Calculated properties

Experimentally, CdTe (F-43m) has a volume of 34.01 Å³/atom (diffraction).
Task: estimate the bond-order (force field) result for cadmium telluride (CdTe) [P4$_2$/mnm].
Answer: cell volume per atom 36.5 Å^3/atom

Task: estimate the r²SCAN+D3(BJ) result for C$_{10}$H$_6$Br$_2$AgCl$_4$N$_2$ [P-1] (at 1 GPa).
Answer: cell volume per atom 14.1 Å^3/atom

Q: What does DFT (PBEsol) give for Pd6AuCu2Sn3 [Pmmm] (-1.5% biaxial strain in the (010) plane)?
A: The cell volume per atom is 15.4 Å^3/atom.

Task: estimate the DFT (PBEsol) result for K$_3$SbO$_4$ [P-43n] (-1.5% biaxial strain in the (001) plane).
Answer: cell volume per atom 20.0 Å^3/atom

Q: What does DFT (PBEsol) give for CrHfCN [I-4m2] (remark: doubtful: it relaxed to a cell whose proportions differ from the given one's by over 8%)?
A: The cell volume per atom is 10.3 Å^3/atom.

In the lab, BaYFe2O5 (P4/mmm) shows a volume of 12.94 Å³/atom (diffraction).
Q: What does DFT (PBEsol) give for barium yttrium iron oxide (BaYFe$_2$O$_5$) [P4/mmm]?
A: The cell volume per atom is 12.0 Å^3/atom.

Task: estimate the r²SCAN+rVV10 result for Sr2CoGe [R3m] (-1% uniaxial strain along [0001]).
Answer: cell volume per atom 30.1 Å^3/atom

Task: estimate the HSE06 hybrid DFT result for cadmium zinc oxide (CdZn$_3$O$_4$) [P-4m2] (-1.5% biaxial strain in the (001) plane).
Answer: cell volume per atom 12.9 Å^3/atom

Task: estimate the HSE06 hybrid DFT result for CaC$_4$O$_4$ [I4$_1$/amd].
Answer: cell volume per atom 13.7 Å^3/atom

Q: What does HSE06 hybrid DFT give for MgLa2O4 [Cmce]?
A: The cell volume per atom is 13.7 Å^3/atom.

Task: estimate the r2SCAN meta-GGA result for BaCo2Si [P63/mmc] (-1.2% biaxial strain in the (0001) plane) (remark: doubtful).
Answer: cell volume per atom 20.4 Å^3/atom

Q: What does MACE-MPA-0 (machine-learned potential) give for SnPd$_2$Te$_3$Se$_3$ [P3m1]?
A: The cell volume per atom is 25.5 Å^3/atom.